First-principles data

Sr2PdPtSb2 (space group Pc, no. 7) by r2SCAN+D3(BJ)-ATM → average volume per atom 26.6 Å³/atom
BaHSI (space group P63mc, no. 186) by PET-OMAD-S (machine-learned potential) → softest optical mode frequency at q = 0 (negative if unstable) 28.99 cm⁻¹
silica (SiO2) (space group P6322, no. 182), uniaxial strain ε = +2.4% along [0001] by PET-OMAD-S (machine-learned potential) → softest optical mode frequency at q = 0 (negative if unstable) 39.22 cm⁻¹
RuSi (space group P4/nmm) by GGA-PBEsol → elastic stiffness coefficient c13 148.4 GPa, elastic stiffness coefficient c33 360.2 GPa, elastic stiffness coefficient c44 91.96 GPa, isotropic Poisson ratio (VRH) 0.334
InAl5As3P3 (space group P3m1, no. 156), -3% (0001) biaxial strain by GFN1-xTB (tight binding) (remark: without LO-TO splitting) → ω_max(Γ) 442 cm⁻¹
NH4I (space group Imm2, no. 44) by r2SCAN+D3(BJ)-ATM (remark: without LO-TO splitting) → ω_max(Γ) 3437 cm⁻¹
VCrB2 (space group Amm2, no. 38), at a pressure of 5 GPa by HSE → calculated energy band gap 0.00 eV
lithium iron(III) oxide (LiFeO2) (space group C2/m, no. 12) by PBEsol+DMFT → largest persistent d-electron local moment in the paramagnet 4.711 μB, highest instantaneous on-site magnetic moment of the d electrons 4.737 μB
TeSbI (space group P3m1) by AFQMC → E_coh per atom 2.446 eV per atom
Ta2TiMoSi4 (space group Pmm2, no. 25) by HSE → enthalpy of formation -0.34 eV per atom
Ba2MgSe2I2 (space group I4/mmm, no. 139) by LAK → electron effective mass 0.44 m_e
Sr2CaPbTe4 (space group P2/m, no. 10) by r²SCAN → average volume per atom 35.8 Å³/atom
LiVN2 (space group I-42d) by LDA → hole effective mass (harmonic mean over directions) 1.266 m_e
HfPb2GeO8 (space group Immm, no. 71), with the lattice vectors of HfSn2GeO8 by HSE → calculated energy band gap 2.54 eV
ordered Mg0.25Zn0.75O (space group P3m1, no. 156), uniaxial strain ε = +2.25% along [0001] by PBE0 → calculated E_g^dir 3.560 eV; vs lab value: Mg0.25Zn0.75O (alloy, wurtzite, P63mc): band gap 3.8 eV (film, 300 K, optical absorption)
Mo2Al (space group I4/mmm, no. 139) by r²SCAN → basal-plane ρ_e-ph at 300 K 47.61 uOhm cm, ρ_ph(300 K) along c 33.75 uOhm cm, electron-phonon coupling constant λ 1.071, electron mean free path at 300 K 2.933 nm